Computed values

When BaLaZn₃In (space group P3m1) is calculated with WC, the electronic density of states near the Fermi level (within about 0.2 eV) is 0.815 states/eV per atom.
We ran rVV10 on GaCl₂Br (space group C2/m) (at 3 GPa) (remark: without LO-TO splitting) and found that its ω_max(Γ) is 418 cm⁻¹.
When NiCd3O4 (space group Pmmm) is calculated with HSE, the electron effective mass m* is 0.20 mₑ.
We ran mTASK on CsRbCdZn₂O₄ (space group Cm) and found that its calculated VBM–CBM gap is 2.87 eV.
We ran HSE on weberite-type La₃TaO₇ (-0.5% uniaxial strain along [100]) and found that its calculated VBM–CBM gap is 5.03 eV. Measurements on unstrained La3TaO7 (orthorhombic weberite, Cmcm) find a band gap of 4.6 eV.
We ran GGA-PBEsol on Ra4Sr2Se5S (space group C2/m) and found that its ΔEf is -1.95 eV per atom.
When SnZn₃SSe₃ (space group Pmm2) is calculated with GLLB-SC, the hole eff. mass (directional harmonic avg.) is 0.863 mₑ.
When Mo₄ZnC₂P (space group P6̄m2) is calculated with r²SCAN+SOC, the atomic volume is 13.0 Å³ per atom.
We ran mBEEF on gallium orthoniobate (GaNbO₄) (space group I4̄) and found that its atomic volume is 24.4 Å³ per atom. As measured, GaNbO4 (C2) has a volume of 12.59 Å³/atom (diffraction).
When La₂NiP₂ (space group I4/mmm) (-1.5% biaxial strain in the (100) plane) is calculated with MS2, the electronic density of states near the Fermi level (within about 0.2 eV) is 0.267 states/eV per atom.
We ran MACE-MPA-0 (machine-learned potential) on KRhSe₂ (space group P3̄m1) (on the lattice of KRhS2) and found that its wavenumber of the lowest-lying optical phonon at the Brillouin zone centre (negative if imaginary) is 109.0 cm⁻¹.
We ran MS-B86bl on Y2SbSe (space group P4/mmm) and found that its calculated VBM–CBM gap is 0.00 eV.